DFT results

crystal & space group & case & functional & remark & result & observed \\
\hline
InVO4 & F-43m & - & hybrid DFT (HSE06) & without LO-TO splitting & highest Γ-point phonon frequency 1030 cm^-1 & InVO4 (Cmcm): highest zone-centre phonon 918 cm⁻¹ (Raman) \\
tetragonal InNi6Mo & P4/mmm, tetragonal & - & DFT (r2SCAN) & - & volume 12.1 Å³ per atom & - \\
pyrochlore Lu2Ti2O7 & Fd-3m & at 4.5 GPa & r²SCAN+D3(BJ)+SOC & - & volume 11.0 Å³ per atom & - \\
LiZnPO4 & I-4 & +0.5% uniaxial strain along [100] & DFT (r2SCAN) & - & volume 11.8 Å³ per atom & unstrained LiZnPO4 (Cc): volume 11.97 Å³/atom (diffraction) \\
rhombohedral ZnAgPdBa & R3m, rhombohedral & - & DFT (r2SCAN) & - & density of states within about 0.2 eV of the Fermi energy 0.396 states/eV per atom; average Fermi velocity 5.838 10⁵ m/s; direction-averaged ωp 4.405 eV; basal-plane Drude plasma energy ħω_p 5.120 eV; unscreened plasma frequency along c 2.404 eV; directionally averaged resistivity–mean free path product 19.69 10⁻¹⁶ Ω m² & - \\
trigonal Cs3F2Cl & P-3m1, trigonal & - & DFT (r2SCAN) & - & static relative permittivity 7.5 & - \\
Zn5CdTe5Se & Cm & - & hybrid DFT (HSE06) & - & volume 29.0 Å³ per atom & - \\
tetragonal Pt4Ru2ScZr5 & I4mm, tetragonal & - & DFT (PBEsol) & - & volume 17.6 Å³ per atom & - \\
orthorhombic Ca6Pd2SbAu3 & Immm, orthorhombic & - & DFT (PBEsol) & - & bulk modulus K 56 GPa & - \\
rhombohedral AlBN2 & R3m, rhombohedral & +0.8% axial strain in the [0001] direction & CHGNet 0.3.0 (machine-learned potential) & - & strain-induced change in total energy 0.623 meV/atom; axial stress under uniaxial loading (tensile positive) 3.003 GPa & - \\
VPd & P4/nmm & - & PBEsol+DMFT & - & largest local d moment surviving at long times in the paramagnet 0.440 Bohr magnetons; largest instantaneous d-electron local moment 1.973 Bohr magnetons; quasiparticle mass enhancement 1.431 & - \\
orthorhombic ordered Ga2S2Te0.5Se0.5 & Imm2, orthorhombic & - & DFT (r2SCAN) & - & G_VRH 22.30 GPa; VRH-averaged elastic modulus E 53.90 GPa; highest Gamma-point phonon wavenumber of the calculated cell 390.9 cm^-1; formation energy referenced to the I41md phases of Ga2S2Te and Ga2S2Se 1.587 meV/atom; polycrystalline Poisson's ratio ν (Hill average) 0.209; longitudinal sound velocity vl (polycrystalline) 3.887 km/s & - \\
Cu3Au-type Ir3Hf & - & shear strain of +0.75% between the [001] and [110] directions & HISS & - & frequency of the lowest Γ-point optical mode (negative values denote imaginary frequencies) 148.6 cm^-1 & - \\
GaAlO3 & R-3 & - & DFT (r2SCAN) & - & bulk modulus K 246 GPa & - \\
rhombohedral CuNi & R-3m, rhombohedral & - & DFT (r2SCAN) & without LO-TO splitting & highest Γ-point phonon frequency 273 cm^-1 & - \\
monoclinic YAcK2Se4 & P2/m, monoclinic & - & MACE-MPA-0 (machine-learned potential) & - & ΔEf -1.79 eV/atom & - \\